DFT results

When WN2 [P-6m2] is calculated with SCAN, the average volume per atom is 9.5 Å3/atom. In experiments on WN2 (R-3m), the volume is 13.18 Å³/atom (diffraction).

When TaNbB4 [P6/mmm] ((2,2) superlattice) is calculated with BEEF-vdW, the ΔEf is -0.70 eV per atom.